Simulation summary

compound	symmetry	case	lab value	method	calculated E_gap [eV]
In₄Ga₂As₃Sb₃	P3m1	-	-	DFT (LDA)	0.0
GaBNAs	P-6m2	(0001) biaxial strain, ε = +1%	-	GW (G0W0 from r2SCAN)	0.4
Ga₃BNAs₃	Pmm2	-	-	MS-PBEl	0.0
Na₂CaPbBr₆	R3	-	-	DFT-HSE06	4.8
Sc₄PSe₃	Pm-3m	(111) biaxial strain, ε = -1%	-	TM	0.0
Cd₂SSe	I-42d	-	-	GW (G0W0 from r2SCAN)	1.8
BaYAgSe₃	Cmcm	-	-	DFT-r2SCAN	1.7
Ga₂Al₂PAs₃	Cm	-	-	N12-SX	1.8
AlPS₄	I-4	-	-	HSE06+D3(BJ)	3.4
Ga₂Al₂As₃Sb	Cmm2	ε = +3% along [010], all other strain components zero	-	DFT-r2SCAN	0.6
SrYAgSSe₂	Cmcm	-	-	DD-RSH-CAM	2.8
Cs₂Sn₂Br₅I	Amm2	-	Cs2Sn2Br5I (alloy, Pm-3m): band gap 1.71 eV (diffuse reflectance)	SCAN	1.1
monoclinic Ga₂S₃	Cc	-1% strain applied along the [010] axis	unstrained Ga2S3 (Cc): band gap 3.2 eV	DFT-r2SCAN	2.3
chalcopyrite AgGaSe₂	I-42d	at 6 GPa	AgGaSe2 (chalcopyrite, I-42d) at ambient pressure: band gap 1.83 eV (300 K)	DFT-HSE06	1.6
r-BN	R3m	at 1 GPa	BN (3-layer polytype, R3m) at ambient pressure: optical gap 5.95 eV (8 K, micro-photoluminescence)	MN12-SX	5.4
Mg3MnO4	Pm-3m	-	-	r2SCANh	3.3
Cu₈Ag	I4/mmm	-	-	DFT-HSE06	0.0
NaPN₂	Fd-3m	-	-	DFT-HSE06	1.6
SiP	P-3m1	+2% biaxial strain in the (0001) plane	unstrained SiP (Cmc21): band gap 1.71 eV	r2SCAN+D3(BJ)	0.5
AuBS₂	P2₁	lattice fixed to that of AgBS₂	-	DFT-PBEsol	0.8
SrAg₂GeS₃Se	P1	-	-	DFT-HSE06	1.2
Hf2N2Se	Immm	-	-	DSH	3.2
Cs₂HgPo₂	C2/m	+1% strain applied along the [001] axis	-	DFT-HSE06	1.5
GaAl₂Sb₃	C222	-	-	vdW-DF3-opt2	0.6
B1 ZrN	-	(111) biaxial strain, ε = +1.5%	unstrained ZrN (NaCl type, Fm-3m): band gap 0 eV (a metal, no gap)	HSEsol	0.0
Sr₃BiBr₃	Pm-3m	-	-	BLYP	1.5
KNaMg2Si4O10F2	C2/m	-	-	DFT-HSE06	7.3
Na₂HgSiS₄	I-42m	-1.5% strain applied along the [110] axis	-	DFT-HSE06	2.3
Sr₂Cu₂ZnO₂S₂	I4/mmm	-	band gap 2.5 eV	HISS	3.1
Ca3CdO4	Pmmm	-1% biaxial strain in the (001) plane	-	DFT-r2SCAN	2.9
RbKCd2As2	P4mm	-	-	DFT-HSE06	0.8
GeS₂	I-42d	at 6 GPa	GeS2 (phase not stated) at ambient pressure: band gap 3.4 eV	DFT-PBEsol	1.5